PET-MAD-S 1.6 (machine-learned potential) predicts that Ge1 Si1 (Amm2) (+4.5% shear strain between [100] and [001]) has a strain energy of 8.610 meV/atom and a τ of 2.779 GPa.

PET-OMat-S+D3(BJ) (machine-learned potential) predicts that As1 Na1 O4 Zn1 (I4̄) has a Voigt–Reuss–Hill shear modulus of 19.19 GPa, a Young's modulus (Voigt–Reuss–Hill average) of 51.16 GPa, a stiffness matrix element C11 of 82.91 GPa, a stiffness matrix element C12 of 42.41 GPa, a stiffness matrix element C13 of 41.59 GPa and a stiffness matrix element C33 of 54.77 GPa.

HSE06 hybrid DFT predicts that Sr3LaO4 (C2/m) has a near-Fermi-level density of states (DOS, window half-width ≈ 0.4 eV) of 0.189 states/eV per atom and a highest Γ-point phonon frequency of the simulation cell of 377.8 cm^-1.

r2SCAN meta-GGA gives Al3 Ga2 Ta1 (P4̄m2) (remark: doubtful) a lowest optical phonon frequency at Γ (imaginary shown as negative) of 100.6 cm^-1.

HSE06 hybrid DFT predicts that In2 Mg2 O5 (R3m) has a theoretical direct gap Eg,dir of 3.142 eV.

r2SCAN meta-GGA predicts that In3 Ir2 Mg3 Rh1 (P6̄2m) has a near-Fermi-level density of states (DOS, window half-width ≈ 0.2 eV) of 0.439 states/eV per atom.

optB86b-vdW predicts that Si1 Zr2 (P6̄2m) has an average volume per atom of 19.6 Å3/atom. Measurements on Si1 Zr2 (I4/mcm) find a volume of 19.39 Å³/atom (diffraction).

PET-OMat-S (machine-learned potential) gives B2 PdCu (Pm3̄m) an average volume per atom of 13.6 Å3/atom. When it is measured, the volume is 13.34 Å³/atom (diffraction).